DFT results

* La3TiBi5 intermetallic (space group P63/mcm, #193): r2SCAN+rVV10 formation energy -0.97 eV/atom
* calcium nickel titanium oxide (Ca2NiTiO6) (space group C2/m, #12): r2SCAN meta-GGA static dielectric constant 49.5
* RuPdAs2Se2 (space group P21/c, #14): r2SCAN+rVV10 net magnetic moment 0.00 μB/atom
* barium cadmium tungsten oxide (Ba2CdWO6) (space group P-3m1, #164): HSE06 hybrid DFT computed least direct gap 4.43 eV, density 6.43 g/cm³, energy above competing phases 202 meV/atom
* CaN3Cl (space group P21/m, #11): r2SCAN, of the electrons alone, at long wavelengths refractive index 1.801, birefringence 0.361
* Li3AlCl6 (space group R3): time-dependent LDA main peak of electron energy loss by TDDFT 20.9 eV
* ZnBa2O2Te (space group P4/mmm, #123): r2SCAN meta-GGA net magnetic moment 0.00 μB/atom
* lithium silicide (Li4Si) (space group I4/m, #87): isotropic Eliashberg theory in r2SCAN superconducting temperature by isotropic Eliashberg theory 0.0 K
* Rb2Li2ZrTe4 (space group Ibam): r2SCAN meta-GGA volume 35.9 Å³/atom
* lutetium chromium selenide (LuCrSe3) (space group R3c, #161): r2SCAN+rVV10 formation energy -1.36 eV/atom
* SrInSn2 intermetallic (space group P4/mmm, #123): r2SCAN meta-GGA formation energy -0.39 eV/atom
* Li2BiSbO6 (space group R3): r2SCAN meta-GGA volume 11.9 Å³/atom
* cadmium selenide (space group F-43m, #216): a learned potential, at 300 K with vibrations, on a structure that the potential relaxed and DFT didn't volume at 300 K with vibrations by a learned potential 27.96 Å³ per atom; vs experimental value: CdSe (P63mc): volume = 28.05 Å³/atom (diffraction)
* Rb6OSe2 (space group P-3, #147): HSE06+D3 net magnetic moment 0.00 μB/atom
* lithium lutetium fluoride (Li3LuF6) (space group C2, #5): r2SCAN+rVV10 volume 11.6 Å³/atom
* Sn4OSe3 (space group Pmn21, #31): r2SCAN+rVV10 mean electron effective mass 0.86 m_e